First-principles data

gamma AlTi; r2SCAN meta-GGA (remark: without LO-TO splitting); highest phonon wavenumber at q = 0 (without LO–TO splitting): 314 cm⁻¹
rhombohedral Al5P3Bi2 (R3m); r2SCAN meta-GGA (remark: without LO-TO splitting); highest phonon wavenumber at q = 0 (without LO–TO splitting): 433 cm⁻¹
chalcopyrite AlCuSe2; r2SCAN meta-GGA (remark: without LO-TO splitting); highest phonon wavenumber at q = 0 (without LO–TO splitting): 367 cm⁻¹
tetragonal Mo2V5 (I4/mmm), on the lattice of Ta5Mo2; DFT (PBEsol) (remark: without LO-TO splitting); highest phonon wavenumber at q = 0 (without LO–TO splitting): 200 cm⁻¹
rhombohedral KTlF2 (R-3m); PBEsol+D3(BJ) (remark: without LO-TO splitting); highest phonon wavenumber at q = 0 (without LO–TO splitting): 277 cm⁻¹
Na2InGaTe4 (I-4); r2SCAN meta-GGA (remark: without LO-TO splitting); highest phonon wavenumber at q = 0 (without LO–TO splitting): 205 cm⁻¹
tetragonal Al2B3N5 (I-4m2); r2SCAN meta-GGA (remark: without LO-TO splitting); highest phonon wavenumber at q = 0 (without LO–TO splitting): 1143 cm⁻¹
A7 Sb, +1.12% shear strain between [1-100] and [0001]; DFT-LDA (remark: without LO-TO splitting); highest phonon wavenumber at q = 0 (without LO–TO splitting): 148 cm⁻¹; vs measured: unstrained Sb (R-3m): highest zone-centre phonon 150.8 cm⁻¹ (single crystal, 290 K, femtosecond pump-probe reflectivity)
triclinic AsPO2F6 (P-1); r2SCAN+D3(BJ) (remark: without LO-TO splitting); highest phonon wavenumber at q = 0 (without LO–TO splitting): 1204 cm⁻¹
hexagonal ZrS2 (P63mc); MACE-MPA-0+D3(BJ) (machine-learned potential) (remark: without LO-TO splitting); highest phonon wavenumber at q = 0 (without LO–TO splitting): 322 cm⁻¹; vs measured: ZrS2 (1T trigonal, P-3m1): highest zone-centre phonon 334 cm⁻¹ (300 K, micro-Raman spectroscopy)
tetragonal CdCuAgSiTe4 (I-4), +2% biaxial strain in the (110) plane, other dimensions held; SevenNet-l3i5 (machine-learned potential) (remark: without LO-TO splitting); highest phonon wavenumber at q = 0 (without LO–TO splitting): 309 cm⁻¹
Si2Ge3 (R3m); DFT (PBEsol) (remark: without LO-TO splitting); highest phonon wavenumber at q = 0 (without LO–TO splitting): 466 cm⁻¹